{"compound": "rock-salt INa", "method": "r²SCAN+rVV10", "B0 [GPa]": 19, "experimental value": "bulk modulus = 15.95 GPa"}
{"compound": "BFeMn", "space_group": "C2/m, monoclinic", "method": "r²SCAN", "largest local moment [μB]": 2.55, "volume magnetization μ0M [T]": 0.00, "spin polarization ratio at the Fermi energy (absolute value) [%]": 0.0, "FM stabilisation energy against the most favourable competing order [meV per magnetic atom]": -5}
{"compound": "Cl6FeHf", "space_group": "P-31c, trigonal", "method": "PBEsol+DMFT at 600 K, paramagnetic", "largest instantaneous local magnetic moment along one axis from DMFT [μB]": 3.88, "largest persistent on-site moment along one axis in the paramagnetic DMFT solution [μB]": 3.9, "PM-phase electronic gap within DMFT [eV]": 2.0}
{"compound": "Cl6Cs2RbV", "space_group": "P-1, triclinic", "method": "r²SCAN+U", "largest local moment [μB]": 1.76, "volume magnetization μ0M [T]": 0.07, "FM stabilisation energy against the most favourable competing order [meV per magnetic atom]": 0.0}
{"compound": "CMgN2", "space_group": "I-42d, tetragonal", "method": "r²SCAN", "formation energy [eV/atom]": -0.66, "experimental value": "CMgN2 (R-3m): formation enthalpy = -61 kcal/mol (298 K)"}
{"compound": "CuS2Sb", "space_group": "Pnma, orthorhombic", "method": "an optimally tuned hybrid (PBE-based)", "optimally tuned short-range exact-exchange fraction [%]": 21.1, "spread of the Wannier function used for tuning [Å²]": 2.99}
{"compound": "Sr2CoGaO5", "space_group": "Ima2", "method": "r²SCAN", "formation energy [eV/atom]": -2.34}
{"compound": "FMnO3Ta", "space_group": "C2/m, monoclinic", "method": "a test of r²SCAN+U's magnetic order (no splitting calculated)", "mean altermagnetic spin-splitting energy calculated with the HSE06 hybrid functional [eV]": 0.000}
{"compound": "C4VW3", "space_group": "R3m, rhombohedral", "method": "r²SCAN", "net magnetization [μB/atom]": 0.09}
{"compound": "SnTe4Tl2Zn", "space_group": "I-42m, tetragonal", "method": "HSE06", "theoretical electronic band gap [eV]": 0.78}
{"compound": "Co3Fe8Pd5", "space_group": "Pm-3m, cubic", "method": "r²SCAN", "ρ [g/cm³]": 9.13, "atomization energy per atom [eV/atom]": 4.51, "electronic DOS g(EF) [per eV per atom]": 1.136}
{"compound": "CsTe4", "space_group": "P21/c, monoclinic", "method": "r²SCAN+rVV10", "ρ [g/cm³]": 5.27, "energy above the convex hull of competing phases [meV atom⁻¹]": 0, "atomization energy per atom [eV/atom]": 2.64}